GaBP2 (space group P-4m2, no. 115) by MS2 → atomic volume 15.4 Å³ per atom
L12 Al3Sc by optB88-vdW → atomic volume 17.3 Å³ per atom
rock salt LiI by LDA → atomic volume 24.5 Å³ per atom; vs measured: volume 27.00 Å³/atom (diffraction)
half-Heusler NiHfSi, at a pressure of 4 GPa by PBE → atomic volume 15.9 Å³ per atom
ordered Ga0.25In0.75N (space group R-3m, no. 166) by PBEsol → atomic volume 11.8 Å³ per atom
CdCl2-type CdBr2, -1.2% isotropic strain within the (0001) plane by PET-OMat-S+D3(BJ) (machine-learned potential) → atomic volume 28.8 Å³ per atom
rock salt ZrN by MACE-MPA-0 (machine-learned potential) → atomic volume 12.2 Å³ per atom; vs measured: volume 11.99 Å³/atom (diffraction)
NbNaN2 (space group R-3m, no. 166) by PBEsol → atomic volume 11.8 Å³ per atom
L12 AuCu3 (space group Pm-3m) by PET-OMAD-S (machine-learned potential) → atomic volume 12.8 Å³ per atom; vs measured: volume 13.08 Å³/atom (diffraction)
YPS4 (space group I-4, no. 82) by PBEsol → atomic volume 22.1 Å³ per atom; vs measured: YPS4 (I41/acd): volume 22.47 Å³/atom (diffraction)
Cu2O (space group Pn-3m), -1% biaxial strain in the (001) plane by PET-OMAD-S+D3(BJ) (machine-learned potential) → atomic volume 12.2 Å³ per atom; vs measured: unstrained Cu2O (Pn-3m): volume 12.96 Å³/atom (diffraction)
ordered Cd0.5Zn0.5Se (space group P-4m2, no. 115) by PBEsol+D3 → atomic volume 24.3 Å³ per atom
wurtzite ZnS (space group P63mc), -1% uniaxial strain along [0001] by PBEsol → atomic volume 19.1 Å³ per atom; vs measured: unstrained ZnS (P63mc): volume 19.81 Å³/atom (diffraction)
ordered Hg0.5Cd0.5Te (space group P-4m2, no. 115) by PBEsol → atomic volume 34.4 Å³ per atom
Al2CuPt (space group P3m1, no. 156) by PBEsol → atomic volume 14.4 Å³ per atom
ZnLa (space group Pm-3m, no. 221) by PBE → atomic volume 26.7 Å³ per atom; vs measured: volume 26.37 Å³/atom (diffraction)